DFT results

r2SCAN run on stannite-type Cu2CoGeS4 finished: volume per atom = 18 Å³ per atom; vs expt.: volume = 18.35 Å³/atom (diffraction)
r²SCAN+rVV10 run on CoPtGa2Te6 (P21/m) finished: volume per atom = 27 Å³ per atom
r²SCAN+rVV10 run on Ge2WO7 (P-1) finished: volume per atom = 10 Å³ per atom
r²SCAN+rVV10 run on Ti2CN4 (P3, #143) finished: volume per atom = 12 Å³ per atom